Computed values

HSE06 hybrid DFT predicts that CaGeTe₂ (#123) has a computed smallest direct gap of 1.085 eV.
Measurements on TiSe2 (P-3m1) at ambient pressure find a band gap of 0.07 eV. HSE06+D3(BJ) gives 1T-TiSe₂ (4 GPa, relaxed from P3̄c1) a computed energy gap of 0.0 eV.
As measured, C12H12N2Te2 (P-1) at ambient pressure has a volume of 11.63 Å³/atom (93 K, diffraction). rVV10 predicts that C₁₂H₁₂N₂Te₂ (#2) (P = 2 GPa) has an average volume per atom of 10 Å³/atom.
r2SCAN meta-GGA gives Co₄Pd₅PtNi₂ (#1) (P1 configuration, 25% heteroatomic pairs) a computed energy gap of 0.0 eV.